DFT results

formula & space group & system & method & average volume per atom [Å³ per atom] & measured \\
\hline
VIr3 & Pm-3m & - & PBEsol & 13.7 & volume = 13.83 Å³/atom (diffraction) \\
Ge4 S2 Se1 Te1 & P4mm, tetragonal & - & LDA & 21.4 & - \\
Ag2 Hg1 S3 Se1 Sn1 & Cm, monoclinic & - & vdW-DF3-opt1 & 25.0 & - \\
Cd2 Cl2 F4 K1 Tl1 & I4mm, tetragonal & P = 1 GPa & r²SCAN & 20.5 & - \\
Fe1 In2 Ru1 Sc2 & Amm2, orthorhombic & [100] axis strained uniaxially by +1.2% & HSE06 & 17.8 & - \\
C1 Ge3 Pb4 & P4̄m2, tetragonal & - & AM05 & 28.5 & - \\
Ca2 F1 P1 & Pmmn, orthorhombic & +3% equibiaxial strain in (001) & PBEsol & 21.4 & - \\
Li2 Mg1 Si1 Te4 & I4̄2m, tetragonal & [100] axis strained uniaxially by -2% & r²SCAN & 30.3 & - \\